Calculated properties

Task: estimate the r²SCAN result for RbMn4O8 (space group P2/m) (remark: the magnetic order is undecided).
Answer: largest atomic moment 3.16 μB, magnetisation 0.08 T and lead of parallel spins over the best other order -24 meV per magnetic atom

Task: estimate the r2SCAN+U result for CrAlMgO$_4$ spinel (space group Imma, no. 74).
Answer: largest atomic moment 2.44 μB, magnetisation 0.00 T and lead of parallel spins over the best other order -16 meV per magnetic atom

Task: estimate the r2SCAN+U result for orthorhombic GdTiTaO$_6$ (gadolinium titanium tantalate) (space group Pna2$_1$, no. 33) (remark: the magnetic order is undecided).
Answer: largest atomic moment 6.88 μB, magnetisation 0.00 T and lead of parallel spins over the best other order -1 meV per magnetic atom

Q: What does r²SCAN give for tetragonal Ni$_3$Co$_4$Fe (space group I4/mmm, no. 139)?
A: The largest atomic moment is 2.97 μB, the magnetisation is 1.66 T, the size of the spin polarisation at Fermi level is 63 % and the lead of parallel spins over the best other order is 118 meV per magnetic atom.

When La2NiO4 (P42/ncm) is measured, the ordered moment is 1.7 μB (for Ni, roughly).
Task: estimate the r2SCAN+U result for La2NiO4 (space group P42/ncm).
Answer: largest atomic moment 1.61 μB, magnetisation 0.00 T and lead of parallel spins over the best other order -119 meV per magnetic atom

Task: estimate the r²SCAN result for tetragonal Pd$_3$Ni$_2$ (space group I4/mmm, no. 139).
Answer: largest atomic moment 1.03 μB, magnetisation 0.51 T, size of the spin polarisation at Fermi level 77 % and lead of parallel spins over the best other order 10 meV per magnetic atom

Measurements on V2Lu2O7 (Fd-3m) find an ordered moment of 0.95 μB (powder, for V, 5 K, SQUID saturation moment per V) and a saturation moment per atom of 0.169 μB (pyrochlore, 4.2 K).
Q: What does r2SCAN+U give for pyrochlore V$_2$Lu$_2$O$_7$ (space group Fd$\bar{3}$m, no. 227)?
A: The largest atomic moment is 0.84 μB, the magnetisation is 0.19 T and the lead of parallel spins over the best other order is 6 meV per magnetic atom.

Task: estimate the r²SCAN result for monoclinic Ni$_4$VO$_8$PF$_2$ (space group P2$_1$/c, no. 14).
Answer: largest atomic moment 1.66 μB, magnetisation 0.00 T and lead of parallel spins over the best other order -10 meV per magnetic atom